Simulation summary

Within LDA, CaIrO3 (P6_322, no. 182) (at p = 2 GPa) is found to have an electronic DOS in a window of about ±0.2 eV centered on the Fermi energy of 0.526 states/eV per atom.
Within LDA, BaZn2As2 (P-3m1, no. 164) (biaxial ε_∥ = +2%, (0001) plane) is found to have a strain energy E_s of 6.932 meV/atom and a mean in-plane stress σ_∥ (positive = tensile) of 2.304 GPa.
Within r²SCAN, TiTa2C (Cmmm) (on the lattice of ZrTa2C) is found to have an electronic DOS in a window of about ±0.2 eV centered on the Fermi energy of 0.657 states/eV per atom and a Fermi velocity averaged over the Fermi surface of 3.306 10⁵ m/s.
ZrNbZn6 (Cmmm, no. 65) (Cmmm atomic arrangement) was studied in HSE06 (remark: doubtful: it includes the strain energy of another functional's geometry), where its energy relative to the P4/mmm ordering equals -0.055 meV/atom.
Within r²SCAN, BaAl2HfO6 (R32, no. 155) is found to have an atomic volume of 10.8 Å^3/atom.
CaMn2P2 (I4/mmm, no. 139) (biaxial ε_∥ = +0.5%, (001) plane) was studied in TM, where its magnetic moment per atom equals 0.48 Bohr magnetons per atom.
Within SevenNet-0 (machine-learned potential), YSeF (P6_3/mmc, no. 194) is found to have a ΔH_f of -2.84 eV/atom.
Within PBEsol+D3, Sr2SnS3 (C2/c, no. 15) (remark: doubtful: it includes the strain energy of another functional's geometry) is found to have an energy relative to the Immm ordering of 0.409 meV/atom.
TiNiCo6 (P4/mmm, no. 123) (P4/mmm atomic arrangement with 67% mixed pairs) was studied in EAM (force field), where its energy relative to the Fm-3m ordering equals -8.361 meV/atom.
Within r²SCAN, chalcopyrite ZnSnAs2 (I-42d, no. 122) (biaxial ε_∥ = +1.5%, (001) plane) is found to have a strain energy E_s of 3.200 meV/atom and a mean in-plane stress σ_∥ (positive = tensile) of 1.363 GPa.
ordered Zr1.5Ti1.5Pb (P-6m2, no. 187) was studied in MACE-MPA-0 (machine-learned potential) (remark: without LO-TO splitting), where its highest Γ-point phonon frequency equals 153 cm⁻¹.
Within rev-vdW-DF2, CoAsS3 (C2/m, no. 12) (lattice parameters set to CoPS3 values) is found to have an electronic DOS in a window of about ±0.2 eV centered on the Fermi energy of 0.083 states/eV per atom.
Within PBEsol, ZrSi5C6 (P-4m2, no. 115) is found to have an atomic volume of 11.2 Å^3/atom.
Within PBEsol, VO2 (C2/m) (on the lattice of MnO2) is found to have a magnetic moment per atom of 0.33 Bohr magnetons per atom.
When GeSe (Pnma) at ambient pressure is measured, the bulk modulus is 37.9 GPa. Within rev-vdW-DF2, rock-salt GeSe (Fm-3m) (at 2 GPa) is found to have a compression modulus of 68 GPa.
Within r²SCAN, β-MoSi2 (P6222) (-3% uniaxial strain along [0001]) is found to have a strain energy E_s of 15.64 meV/atom and a uniaxial tensile stress (negative in compression) of -12.75 GPa.